Simulation summary

According to DFT (PBEsol), CaSrNF (space group R3m, no. 160) (remark: doubtful: the cell is unstable against strain in DFT) has an elastic constant C11 of 121.0 GPa, an elastic constant C12 of 28.96 GPa, an elastic constant C13 of 8.09 GPa, an elastic constant C33 of 124.4 GPa and an elastic constant C44 of -54.99 GPa.
According to AM05, Cu2IrHg intermetallic (space group P4/mmm, no. 123) (lattice fixed to that of Cu2IrZn) has a density of electronic states g(E) within roughly 0.2 eV on either side of the Fermi level of 0.493 states/eV per atom and a ⟨v_F⟩ of 5.074 10⁵ m/s.
According to r2SCAN meta-GGA, M'-GdTaO4 ([010]–[100] shear strain: +4.5%) has a computed energy gap of 4.5 eV.
According to r2SCAN-L, Hf2AgNi3Al2 intermetallic (space group P-4m2, no. 115) has a cell volume per atom of 15 Å³/atom.
According to rVV10, Bi3S3Te2 (space group I4/mmm) has a density of electronic states g(E) within roughly 0.4 eV on either side of the Fermi level of 0.529 states/eV per atom.
According to DFT-LDA, Sr4Br7Cl (space group P-43m, no. 215) (remark: doubtful: it includes the strain energy of another functional's geometry) has an excess enthalpy over a mechanical mixture of Fm-3m SrCl2 and Fm-3m SrBr2 of 6.747 meV per atom.
According to r2SCAN meta-GGA, NaRa2O6Br (space group Fm-3m, no. 225) (-0.5% (001) biaxial strain) has a softest optical mode frequency at q = 0 (negative if unstable) of 93.67 cm^-1.
According to PET-OMat-S (machine-learned potential), the lead silver selenide PbAg2Se2 (space group I4/mmm, no. 139) has a G_H of 12.17 GPa, a Young's modulus (Voigt–Reuss–Hill average) of 33.90 GPa, an elastic constant C11 of 81.21 GPa, an elastic constant C12 of 44.30 GPa, an elastic constant C13 of 33.02 GPa and an elastic constant C33 of 91.39 GPa.
At the r2SCAN meta-GGA level, chalcopyrite BeSiN2 shows a cell volume per atom of 8 Å³/atom. In the lab, BeSiN2 (Pna21) shows a volume of 8.36 Å³/atom (diffraction).
According to SevenNet-l3i5 (machine-learned potential), the calcium indium chromium fluoride CaInCrF6 (space group P312, no. 149) has an elastic constant C44 of 10.28 GPa, an isotropic Poisson ratio (VRH) of 0.347, a longitudinal wave speed c_L in a polycrystal of 3.690 km s⁻¹, a shear sound speed (polycrystalline) of 1.785 km s⁻¹ and a Debye temperature (elastic) of 226.9 K.
At the r2SCAN meta-GGA level, Ba2FeO3 (space group Immm) shows a magnetic moment of 0.7 μB/atom.
At the HSE06 hybrid DFT level, Ca2Rh3Cd intermetallic (space group R-3m, no. 166) shows an elastic constant C33 of 188.6 GPa, an elastic constant C44 of 37.08 GPa, an isotropic Poisson ratio (VRH) of 0.323, a longitudinal wave speed c_L in a polycrystal of 4.704 km s⁻¹, a shear sound speed (polycrystalline) of 2.405 km s⁻¹ and a Debye temperature (elastic) of 300.7 K.
According to DFT-LDA, TaS (space group P63/mmc) has a softest optical mode frequency at q = 0 (negative if unstable) of 108.9 cm^-1.
According to DFT (PBEsol), RhNiCuSi (space group F-43m) has a cell volume per atom of 12 Å³/atom.
According to DD-PBE0, the magnesium zinc oxide MgZn3O4 (space group Pmm2, no. 25) has a computed E_g^dir of 3.701 eV. Experiment gives Mg0.25Zn0.75O (alloy, wurtzite, P63mc) a band gap of 3.8 eV (film, 300 K, optical absorption).
At the HSE06 hybrid DFT level, InSbTe2 (space group Cm, no. 8) shows a cell volume per atom of 34 Å³/atom.